{"compound": "MgHg2Cd3S3Te3", "space_group": "P31m", "method": "DFT-LDA", "calculated energy band gap [eV]": 0.00}
{"compound": "zinc-blende BeSe", "space_group": "F-43m", "system": "at 20 GPa", "method": "r²SCAN+D4", "remark": "without LO-TO splitting", "highest phonon wavenumber at q = 0 (without LO–TO splitting) [cm⁻¹]": 638, "observed": "BeSe (F-43m): highest zone-centre phonon = 501 cm⁻¹ (film, Raman scattering)"}
{"compound": "tetragonal RuNiAgAl2", "space_group": "I4mm", "system": "+2.25% biaxial strain in the (001) plane", "method": "DFT (PBEsol)", "phonon-limited in-plane resistivity ρ_ab at room temperature [μΩ·cm]": 11.59, "phonon-induced electrical resistivity in the c direction at room temperature [μΩ·cm]": 15.77, "dimensionless electron–phonon coupling λ_el-ph": 0.241, "conduction-electron mean free path at room temperature [nm]": 10.22}
{"compound": "InGa4P5", "space_group": "R3m", "system": "+2% uniaxial strain along [0001]", "method": "r2SCAN meta-GGA", "remark": "without LO-TO splitting", "highest phonon wavenumber at q = 0 (without LO–TO splitting) [cm⁻¹]": 378}
{"compound": "VRu3", "space_group": "P63/mmc", "method": "HSE06 hybrid DFT", "remark": "without LO-TO splitting", "highest phonon wavenumber at q = 0 (without LO–TO splitting) [cm⁻¹]": 259}
{"compound": "tetragonal PbSi7C8", "space_group": "P-4m2", "method": "DFT (PBEsol)", "calculated minimum direct band gap [eV]": 0.671}
{"compound": "B2NP", "space_group": "P3m1", "system": "+1% biaxial strain in the (10-10) plane", "method": "r2SCAN meta-GGA", "strain-induced change in total energy [meV per atom]": 3.033, "mean biaxial stress (tension positive) [GPa]": 5.743}
{"compound": "rhombohedral Ti3Mo2Si2C7", "space_group": "R3m", "system": "-0.75% biaxial strain in the (0001) plane", "method": "r2SCAN meta-GGA", "strain-induced change in total energy [meV per atom]": 1.494, "mean biaxial stress (tension positive) [GPa]": -2.453}
{"compound": "YNbN2", "space_group": "P63/mmc", "system": "+4.5% biaxial strain in the (0001) plane, other dimensions held", "method": "optB86b-vdW", "strain-induced change in total energy [meV per atom]": 79.25, "mean biaxial stress (tension positive) [GPa]": 21.43}
{"compound": "cubic NaCaP", "space_group": "F-43m", "method": "DFT (PBEsol)", "shear modulus (VRH average) [GPa]": 24.90, "isotropic Young's modulus in the Voigt–Reuss–Hill (VRH) scheme [GPa]": 61.73, "C11 [GPa]": 78.95, "C12 [GPa]": 19.81, "C44 [GPa]": 22.20}
{"compound": "monoclinic Rb2SnCl2I4", "space_group": "C2/m", "method": "PET-OMat-S (machine-learned potential)", "remark": "without LO-TO splitting", "highest phonon wavenumber at q = 0 (without LO–TO splitting) [cm⁻¹]": 251}
{"compound": "tetragonal HfCoGe2", "space_group": "P4/nmm", "system": "+4.5% biaxial strain in the (110) plane", "method": "DFT-LDA", "mean density of states in a window of roughly ±0.2 eV centred on E_F [states/eV per atom]": 0.564}